Calculated properties

Formula  Space group  Theory  Result  observed
C15H11Br2MnN3  C2/c, no. 15  hybrid DFT (HSE06)  calculated Eg^dir 2.78 eV  -
BaBi4O6Cl2  I4/mmm  hybrid DFT (HSE06)  calculated Eg^dir 1.03 eV; calculated E_gap with SO coupling 0.31 eV; calculated direct band gap with SOC 0.86 eV  -
Na2YMnO4  C2/c  hybrid DFT (HSE06)  calculated Eg^dir 3.90 eV  -
C6H4N2O5  P212121  hybrid DFT (HSE06)  calculated Eg^dir 3.13 eV; calculated E_gap with SO coupling 3.13 eV  -
stannite Ag2CdGeSe4  -  hybrid DFT (HSE06)  calculated Eg^dir 0.87 eV; calculated E_gap with SO coupling 0.78 eV; calculated direct band gap with SOC 0.78 eV  -
α-BiB3O6  -  hybrid DFT (HSE06)  calculated Eg^dir 5.85 eV; calculated E_gap with SO coupling 4.85 eV; calculated direct band gap with SOC 5.14 eV  band gap = 4.55 eV (single crystal)
C14H14CdO8  P-1  hybrid DFT (HSE06)  calculated Eg^dir 3.92 eV; calculated E_gap with SO coupling 3.88 eV  -
KB4O6F  Cc  hybrid DFT (HSE06)  calculated Eg^dir 7.97 eV; calculated E_gap with SO coupling 7.97 eV  -